First-principles data

Task: estimate the DFT (LDA) result for SnZrS2Se2 [C2/m].
Answer: calculated band gap E_g 0.00 eV

Task: estimate the DFT-r2SCAN result for the lead silicide Pb₃Si₁₃ [R3m].
Answer: calculated band gap E_g 0.00 eV

Q: What does DFT (LDA) give for intermetallic Ru₂Al₃ [I4/mmm] (at 2.5 GPa)?
A: The calculated band gap E_g is 0.00 eV.

Q: What does GW (G₀W₀@r2SCAN) give for MgSb2O6 [P-31m]?
A: The calculated band gap E_g is 4.88 eV.
In experiments on MgSb2O6 (P42/mnm), the optical gap is 4.05 eV (the middle of three measurements from 3.86 to 4.3 eV, at an unstated temperature).

Task: estimate the DFT-HSE06 result for intermetallic Ca₂Pd₂Zn [Immm] (+5.4% shear strain between [010] and [100]).
Answer: calculated band gap E_g 0.00 eV

Task: estimate the HSE06+D3(BJ) result for Zr₂I₅Br [Amm2] (on the lattice of Zr2I5Cl) (remark: doubtful: a control may not isolate what it is meant to, or may not be quite as described).
Answer: calculated band gap E_g 0.57 eV

Task: estimate the HLE16 result for C₅H₄Br₂OS₂ [C2/c] (at 4 GPa).
Answer: calculated band gap E_g 2.49 eV

Q: What does DFT-PBEsol give for Ga₂S₂Te [I4₁md] (+1% uniaxial strain along [100])?
A: The calculated band gap E_g is 1.96 eV.

Q: What does DFT-HSE06 give for intermetallic TaPt₇ [Fm3̄m]?
A: The calculated band gap E_g is 0.00 eV.

Task: estimate the HSE06+D3 result for C₂₂H₁₇N [C2] (at 2 GPa).
Answer: calculated band gap E_g 3.61 eV

Task: estimate the DFT-HSE06 result for AgPS₃ [Immm].
Answer: calculated band gap E_g 2.26 eV

Q: What does HSEsol give for the bismuth vanadium chloride BiVCl₆ [R3̄] (+2% uniaxial strain along [0001], other dimensions held)?
A: The calculated band gap E_g is 2.41 eV.

Task: estimate the DFT-HSE06 result for In₄AlAs₂Sb₃ [Imm2].
Answer: calculated band gap E_g 0.47 eV

Q: What does SCAN give for the indium aluminum antimonide In₅AlSb₆ [P3m1]?
A: The calculated band gap E_g is 0.00 eV.

Task: estimate the TM result for intermetallic RhPt₃Cu₂Al₃ [Pmm2].
Answer: calculated band gap E_g 0.00 eV

Task: estimate the DFT-HSE06 result for the barium copper oxide BaCu₂O₂ [I4₁/amd] (-3% biaxial strain in the (110) plane).
Answer: calculated band gap E_g 2.36 eV